orthorhombic Cs3NaTe4 (Immm, No. 71) | PBEsol+D3 (remark: doubtful: the gap is so narrow that the bands may be crossed or inverted) | calculated smallest direct gap 0.579 eV
orthorhombic GdAlO3 (Imma, No. 74) | HSE06 | calculated largest energy gap near the Fermi level 5.620 eV | calculated HOMO-LUMO gap 5.620 eV | highest spin moment of any atom 6.932 Bohr magnetons; vs measured: GdAlO3 (Pnma): optical gap = 7.08 eV (host exciton energy), ordered moment = 6.1 μB (for Gd, below 0.83 of the Néel temperature, neutron diffraction)